Computed values

With GGA-PBEsol, we obtain for Nb$_{4}$SnC$_{2}$P (P$\bar{6}$m2) a C44 of 130.8 GPa, an isotropic Poisson ratio (VRH) of 0.271, a longitudinal wave velocity of the polycrystalline aggregate of 6.629 km/s, a transverse wave speed c$_{T}$ in a polycrystalline solid of 3.713 km/s and an elastic-constant Debye temperature T$_{D}$ of 505.2 K.

With PET-OMat-S (machine-learned potential), we obtain for MgZn$_{2}$Se$_{3}$ (P3m1) a ΔE$_{f}$ of -0.9 eV atom⁻¹.

Calculations on ScNi4Cd (F-43m) with SCAN yield an atomic volume of 13 Å³/atom.

Calculations on LiCdPSe$_{4}$ (I$\bar{4}$) with HSE yield a calculated minimum direct band gap of 3.139 eV.

With PET-OMat-S (machine-learned potential), we obtain for SrTiNiAs2 (I-4m2) (remark: without LO-TO splitting) a top zone-centre optical mode of 303 cm⁻¹.

Calculations on Ga$_{2}$PbTe$_{4}$ (C2/m) with AM05 yield a density of states N(E) averaged over approximately E$_{F}$ ± 0.2 eV of 0.221 states/eV per atom.

Calculations on Ga$_{3}$Al$_{2}$N$_{4}$P (R3m) with HSE yield an atomic volume of 12 Å³/atom.

With WC, we obtain for ordered In$_{0.5}$Ga$_{0.5}$Te$_{0.5}$S$_{2.5}$ (P1) a calculated band-gap energy of 1.4 eV.

With r²SCAN, we obtain for Hf$_{2}$RhAl$_{3}$ (R$\bar{3}$m) a bulk resistivity at room temperature of 27 μΩ·cm.

Calculations on VMo$_{3}$N$_{4}$ (P$\bar{6}$m2) (+1.2% shear strain between [0001] and [1-100]) with PET-OMat-S (machine-learned potential) yield a strain energy per atom of 1.037 meV/atom and a shearing stress of 2.808 GPa.

Calculations on AlGa$_{2}$AsO$_{7}$ (Cm) with GGA-PBEsol yield an effective mass of electrons of 0.33 m0.

Calculations on Sc2HfInC (P4/mmm) with HSE (remark: without LO-TO splitting) yield a top zone-centre optical mode of 554 cm⁻¹.

With HSE, we obtain for InPS$_{3}$Se (P1) (+1.5% uniaxial strain along [001]) a calculated minimum direct band gap of 3.313 eV.

With GGA-PBEsol, we obtain for KGaSn (P6$_{3}$/mmc) a transverse wave speed c$_{T}$ in a polycrystalline solid of 2.007 km/s and an elastic-constant Debye temperature T$_{D}$ of 207.2 K.

Calculations on normal spinel MgAl$_{2}$O$_{4}$ (-2.4% biaxial strain in the (111) plane) with r²SCAN yield a min. optical phonon freq. at Γ (imag. as negative) of 260.1 cm⁻¹, an average κ$_{L}$ at room temperature of 44.74 W/m·K, a κ$_{lat}$ ⊥ c at room temperature of 44.22 W/m·K, a lattice contribution to the c-axis thermal conductivity at room temperature of 45.77 W/m·K and a directionally averaged lattice thermal conductivity at room temperature without isotope scattering of 45.35 W/m·K. As measured, unstrained MgAl2O4 (Fd-3m) has a thermal conductivity of 15 W/(m K) (ceramic) and a thermal conductivity of 19 W/(m K) (295 K). As measured, unstrained MgAl2O4 (spinel, Fd-3m) has a thermal conductivity of 14.6 W/(m K) (298 K).

Calculations on Ba$_{4}$Se$_{3}$SI$_{4}$ (C2) with evGW@r²SCAN yield a calculated band-gap energy of 3.0 eV.

Calculations on Y2HfC3 (I4/mmm) with rMS-RPBEl yield an atomic volume of 15 Å³/atom.

With HSEsol+SOC, we obtain for VTa4 (R-3m) a calculated band-gap energy of 0.0 eV.

Calculations on ordered Mg$_{0.2}$Cd$_{0.8}$Te (I$\bar{4}$m2) with r²SCANh yield a calculated band-gap energy of 2.0 eV.

Calculations on ordered SnTe$_{0.25}$Se$_{0.25}$S$_{1.5}$ (R3m) with GGA-PBEsol yield a G$_{H}$ of 23.04 GPa, a modulus of elasticity (Hill average) of 57.64 GPa, a maximum phonon frequency at Γ (simulation cell) of 299.0 cm⁻¹, a ΔH$_{mix}$ relative to Sn$_{2}$SeS$_{3}$ (R$\bar{3}$m) and Sn$_{2}$TeS$_{3}$ (R$\bar{3}$m) of 3.326 meV/atom, an isotropic Poisson ratio (VRH) of 0.251 and a longitudinal wave velocity of the polycrystalline aggregate of 3.766 km/s.

With MACE-MPA-0 (machine-learned potential), we obtain for ZnCd3O8 (R-3) a ΔE$_{f}$ of -0.7 eV atom⁻¹.

With revTPSS, we obtain for fcc Au (+3% uniaxial strain along [110], other dimensions held) a density of states N(E) averaged over approximately E$_{F}$ ± 0.2 eV of 0.290 states/eV per atom, an average v$_{F}$ of 13.36 10⁵ m/s, a polarization-averaged intraband plasma energy of 8.740 eV and a ρ × λ (directional average) of 8.729 10⁻¹⁶ Ω m². As measured, unstrained Au (Fm-3m) has a plasma energy of 9.1 eV (Drude plasma energy).

With HSE, we obtain for ordered Sr$_{3}$Sn$_{0.5}$Ge$_{0.5}$O (Fm$\bar{3}$m) an atomic volume of 27 Å³/atom.

Calculations on Sn2Ge2S3Se (Cm) (+2% biaxial strain in the (001) plane) with r²SCAN (remark: doubtful: it relaxed to a cell whose proportions differ from the given one's by over 8%) yield a min. optical phonon freq. at Γ (imag. as negative) of 52.44 cm⁻¹.

With PBEsol+SOC, we obtain for Ba2MoCuN (P4/mmm) a total magnetic moment per atom of 0.3 Bohr magnetons per atom.

Calculations on C15b Laves phase MgCu$_{4}$Sn with MACE-MPA-0 (machine-learned potential) (remark: without LO-TO splitting) yield a top zone-centre optical mode of 280 cm⁻¹.

With r²SCAN, we obtain for Cs3PO2S2 (Imm2) a min. optical phonon freq. at Γ (imag. as negative) of -44.11 cm⁻¹, a mean clamped-ion dielectric constant of 2.928 and a zero-frequency electronic refractive index (directional average) of 1.711.

With r²SCAN, we obtain for Pd$_{9}$InSb$_{2}$ (P$\bar{3}$m1) (+6.75% shear strain between [0001] and [1-100]) a mean nearest-neighbor separation of 2.781 Å, a shortest center-to-vertex distance in the Sb coordination polyhedron of 2.769 Å and a largest Sb–ligand distance in the first coordination shell of 3.018 Å.

Calculations on Cr$_{4}$In (I4/m) with r²SCAN yield a ΔE$_{f}$ of 0.5 eV atom⁻¹.

Calculations on Cs2SrCdCl6 (Fm-3m) (-0.8% biaxial strain in the (110) plane) with r²SCAN yield a min. optical phonon freq. at Γ (imag. as negative) of -30.27 cm⁻¹, a mean clamped-ion dielectric constant of 2.740 and a zero-frequency electronic refractive index (directional average) of 1.655.

Calculations on Ca$_{2}$CuInS$_{4}$ (I$\bar{4}$2m) with r²SCAN yield a min. optical phonon freq. at Γ (imag. as negative) of 64.93 cm⁻¹, an average κ$_{L}$ at room temperature of 2.034 W/m·K, a κ$_{lat}$ ⊥ c at room temperature of 2.518 W/m·K, a lattice contribution to the c-axis thermal conductivity at room temperature of 1.066 W/m·K and a directionally averaged lattice thermal conductivity at room temperature without isotope scattering of 2.038 W/m·K.

With mBEEF, we obtain for ordered SrPb$_{2}$Te$_{2.5}$S$_{0.5}$ (C2/m) (on the lattice of Sr2Sn4Te5S) a calculated band-gap energy of 1.3 eV.